alpha-HgS; r²SCAN+D4; net magnetization 0.00 μB per atom
Be4 Mn1 Si1 in F-43m, cubic; r2SCAN; G-modulus 101 GPa; modulus of elasticity in tension 246 GPa
V3Co in Pm-3n; PBEsol; density 7.27 g/cm^3; density of states at the Fermi energy 0.60 per eV per atom
Co1 In2 Mn1 O6 in P2_1/c, monoclinic; r²SCAN+U; max. atomic moment 2.75 Bohr magnetons; magnetic polarization J 0.66 T; magnetic energy difference ΔE = E_other − E_FM (lowest-energy other order) 9 meV per magnetic atom
B2 Mn1 O6 Ti1 in R-3, rhombohedral, gap: HSE06, wavelength: 589, thickness: 500; r²SCAN+U with independent particles and HSE06's gap, where absorption reaches 1 per μm; optical absorption edge taken at α = 1 μm⁻¹ 3.40 eV
Na1 O3 Os1 in Fd-3m, cubic; r2SCAN; density 6.63 g/cm^3; energy above the lowest-energy combination of other phases 65 meV atom⁻¹; cohesive energy (E_coh) 4.92 eV per atom
Ca1 P2 Zn2 in P-3m1, trigonal; r²SCAN+rVV10; net magnetization 0.00 μB per atom
Cs3CuO3 in C2/m; r2SCAN; E_form -1.12 eV per atom
Ca2 Co1 Ni1 Si6 in P4mm, tetragonal; r2SCAN; E_form -0.46 eV per atom
NaCl-type MnTe; HSE06; calculated direct gap E_g^dir 1.86 eV; vs lab value: MnTe (NiAs type, P63/mmc): smallest direct gap 1.3 eV (approximate)
O1 Sb2 Yb4 in I4/mmm, tetragonal; r2SCAN; G-modulus 38.9 GPa; modulus of elasticity in tension 96 GPa
Cs1 H3 Pb1 in Pm-3m, cubic; r2SCAN; atomic volume 19.9 Å3/atom
Cl1 Lu1 O1 in R-3m, rhombohedral; HSE06+D3; calculated band gap 6.03 eV
Au1 Li3 Na2 S3 in C2/m, monoclinic; DD-r²SCANH with spin-orbit coupling; calculated band gap 4.04 eV
MgSO3·5H2O in P1, triclinic, no spin; r²SCAN+rVV10; atomic volume 8.0 Å3/atom
Be1 Co1 O2 in I-42d, tetragonal; r²SCAN+U; density 4.61 g/cm^3
Al1 Cs2 H6 Tl1 in Fm-3m, cubic; DD-r²SCANH with spin-orbit coupling; lowest direct band-to-band transition energy minus band gap in DD-r2SCANH 0.42 eV
Cs1 Ni1 Te1 in Pnma, orthorhombic; r2SCAN; atomic volume 34.0 Å3/atom
F2 Hf2 O4 Sr1 in P2_1/c, monoclinic; r²SCAN+rVV10; atomic volume 12.6 Å3/atom
Be1 Li3 O3 Rb1 in Cmcm, orthorhombic; PBE; E_form -1.93 eV per atom
Cu2 Fe1 O3 in Cmc2_1, orthorhombic; r2SCAN; density 5.57 g/cm^3; energy above the lowest-energy combination of other phases 142 meV atom⁻¹; cohesive energy (E_coh) 4.44 eV per atom; density of states at the Fermi energy 0.67 per eV per atom
Fe1 Ge4 Mn1 in P4/nbm, tetragonal; r2SCAN; max. atomic moment 3.19 Bohr magnetons; magnetic polarization J 0.53 T; absolute spin polarisation at the Fermi level 5 %; magnetic energy difference ΔE = E_other − E_FM (lowest-energy other order) 50 meV per magnetic atom
Cl3 Cs1 Hg1 in P3_221, trigonal; PBE; atomic volume 35.5 Å3/atom; vs lab value: Cl3 Cs1 Hg1 (P21/c): volume 31.11 Å³/atom (diffraction)
Al3 Dy1 in Pm-3m, cubic; r2SCAN; E_form -0.46 eV per atom